Calculated properties

crystal  space group  case  method  remark  result  expt.
MgSiPAs  -  (010) film, about 8 Å thick ({110} on the underlying tetragonal axes), with Sb for the outermost As  r²SCAN  -  calculated lowest direct bandgap 1.031 eV  -
NiSeO3  Pnma  (100) surface, 5.8 Å film  GGA-PBEsol  not the ground state  surface formation energy 0.53 J/m²  -
Y2ScGa6  P6/mmm  (10-10) surface, 19.0 Å film  HSE  -  D(E) averaged from about 0.2 eV below to about 0.2 eV above EF 0.392 states/eV per atom  -
Sc3Cu3SiGe2  P-62m  (10-10) surface, 16.7 Å film  GGA-PBEsol  -  WF 3.24 eV  -
monoclinic WP2  -  -  DFT-LDA  -  D(E) averaged from about 0.4 eV below to about 0.4 eV above EF 0.326 states/eV per atom  -
ZnV2O4  I41/amd  -  WC  -  D(E) averaged from about 0.4 eV below to about 0.4 eV above EF 0.602 states/eV per atom; maximum local spin moment 1.575 Bohr magnetons  ordered moment 0.65 μB (for V, 1.8 K, neutron powder diffraction)
HfO2  Pca21  -  GGA-PBEsol  -  onset energy of strong light absorption (abs. coeff. 10/μm) 4.973 eV; power reflection coefficient at 589 nm 16.06 %; n(589 nm) 2.337; optical constant k at λ = 589 nm 0.000; n(193 nm) 2.965; optical constant k at λ = 193 nm 0.999  HfO2 (phase not stated): refractive index 2.08 (at 600 nm, 298 K)
Pt2Ni3Sn4  P3m1  (11-20) surface, 4.2 Å film  r²SCAN  -  average nearest-neighbor distance 2.523 Å; vertical distance between the film's topmost and bottommost nuclei 2.866 Å; smallest interatomic separation 2.445 Å  -
VWMo2Si8  Cmm2  (010) surface, 7.8 Å film  HISS+SOC  -  calculated bandgap energy 0.00 eV  -
ordered GeS0.375Se0.5Te0.125  Cm  neutral V_{S} defect (site 1 of 3), 48-atom cell  HSE  -  calculated E_LUMO − E_HOMO 0.000 eV  -
ordered Al0.5Ga0.5SiO3  P31m  -  vdW-DF2  -  effective mass of electrons 1.09 m_0  -
orthorhombic CuGeO3  -  atomically thin sheet, 1 layer  r2SCAN+D3(BJ)  not the ground state  valence band maximum below the vacuum level 6.85 eV  -
ordered W0.25Mo0.75STe  Pmm2  neutral Mo_{Te} defect (next to 3 Mo), 24-atom cell  PBEsol+SOC  -  M_tot per cell 1.999 Bohr magnetons; maximum local spin moment 1.462 Bohr magnetons; maximum magnitude of the site-projected orbital moment 0.043 Bohr magnetons  -
AgCu15Al4  P4/mmm  -  PET-OMat-S (machine-learned potential)  -  E_form -0.13 eV atom⁻¹  -
PbSnS2  C2/m  (010) surface, 4.1 Å film  MACE-MPA-0 (machine-learned potential)  -  surface formation energy 0.10 J/m²  -
Nb2CuCS2  P3m1  (11-20) surface, 6.6 Å film  HSEsol  -  WF 4.63 eV  -
Ga2Al2NP3  Cm  (010) surface, 9.1 Å film  HSE  -  average nearest-neighbor distance 2.108 Å; vertical distance between the film's topmost and bottommost nuclei 8.084 Å; smallest interatomic separation 1.799 Å  -
Nb3VO10  P1  -  GGA-PBEsol  -  calculated bandgap energy 2.03 eV  -
BeTlBr3  C2/m  (001) surface, 5.4 Å film  r²SCAN  -  surface formation energy 0.05 J/m²  -
Ru2Si  Pnma  -  r²SCAN  -  E_form -0.40 eV atom⁻¹  -
Ca2Ni  P-1  -  vdW-DF2  -  D(E) averaged from about 0.4 eV below to about 0.4 eV above EF 0.848 states/eV per atom  -
W4MoO12  I4/mmm  Ta_{W} defect, 1 in 8  vdW-DF2  -  D(E) averaged from about 0.4 eV below to about 0.4 eV above EF 0.368 states/eV per atom; spin polarization P close to the Fermi level -18.09 %; maximum local spin moment 0.858 Bohr magnetons  -
Pt3TeSe5  -  Bi_{Te} defect in a sheet, 1 in 4  HSE  doubtful  WF 5.85 eV  -
HfNbAu  P4/nmm  (100) surface, 6.8 Å film  MS0  doubtful: it includes the strain energy of another functional's geometry  surface formation energy 2.26 J/m²  -